Calculated properties

formula	symmetry	method	average volume per atom [Å³/atom]	experiment
AlI₃O₉	P6₃	DFT (PBEsol)	13.7	-
Pb₄SnSeTeS₃	Imm2	PET-MAD-S 1.6 (machine-learned potential)	28.6	-
SnSi2Ge3	Cmc21	GFN1-xTB (tight binding)	24.4	-
Ba₂ZrTiO₆	P4/mmm	r2SCAN meta-GGA	13.8	-
LaY2ScO6	R3	DFT (PBE)	14.5	-
SiGe	Cmc2₁	GFN1-xTB (tight binding)	23.2	-
ZrTiO₄	Pc	DFT (PBEsol)	10.8	-
CO2	P3221	DFT (PBEsol)	7.2	CO2 (Pa-3): volume = 14.82 Å³/atom (150 K, diffraction)
Hg₄ZnSe₅	R3m	PET-OMAD-S (machine-learned potential)	27.5	-
Li₂PdPt₂SN₈	C2/m	PET-MAD-S 1.6 (machine-learned potential)	10.7	-
In₂Ga₃AlAs₅P	P1	DFT (PBE)	25.0	-
In₃AlB₂P₃Sb₃	P31m	DFT (PBEsol)	23.2	-
WMoO₆	Amm2	rev-vdW-DF2	12.7	-
TiVO₄	P2₁	MACE-MPA-0 (machine-learned potential)	11.7	-
Al₂AsSb	R3m	DFT-LDA	25.3	-
YSc₄Al₂InN₈	Pm	SevenNet-l3i5 (machine-learned potential)	11.5	-